Simulation summary

formula & symmetry & case & functional & remark & result & experimental value \\
\hline
TlGaCl3F3 & P1 & - & DFT-PBEsol & - & average electron effective mass 0.62 m_e & - \\
CdGeBi2 & I-42d, #122 & - & DFT-r2SCAN & - & mass per unit volume 7.185 g/cm^3; avg. NN distance r_NN 2.797 angstrom; a 6.623 angstrom; c-axis length 12.71 angstrom; ⟨d_NN⟩ (Bi site, 4-fold coordination) 2.831 angstrom & - \\
Ru3Mo3Al2 & R32 & - & rev-vdW-DF2 & - & E_form -0.15 eV per atom & - \\
diphosphorus triselenide & P-3m1, #164 & - & r²SCAN+D4 & - & volume 21.1 Å3/atom & - \\
Ge5C3 & Cm, #8 & +1% equibiaxial strain in (001) & v2-sregTM & - & average DOS within approximately ±0.2 eV of the Fermi level 0.093 states/eV per atom & - \\
GdGaO3 & R3c & - & DFT-PBEsol & - & bulk elastic modulus 145 GPa & - \\
Rh3NiGa2 & P-3m1, #164 & - & DFT-HSE06 & - & lowest zone-centre optic mode frequency (negative when imaginary) 149.7 1/cm & - \\
BaHfAs2O8 & C2/m & at 16 GPa & r²SCAN+D3(BJ)-ATM & without LO-TO splitting & highest phonon wavenumber at q = 0 (without LO–TO splitting) 971 1/cm & - \\
RbHgBiBr6 & P312, #149 & - & DFT-PBEsol & doubtful & hole effective mass m_h* harmonically averaged over directions 2.869 m_e & - \\
Ca2CdIBr5 & Cm, #8 & uniaxial strain ε = +2.4% along [010] & r²SCANh+SOC & - & theoretical energy band gap 3.75 eV & - \\
tantalum disulphide & R-3m, #166 & -0.8% equibiaxial strain in (0001) & r²SCAN+D3(BJ) & - & volume 19.5 Å3/atom & unstrained TaS2 (Fmm2): volume = 35.06 Å³/atom (diffraction) \\
In3PAs2 & Cmc21, #36 & - & DFT-r2SCAN & - & E_form -0.38 eV per atom & - \\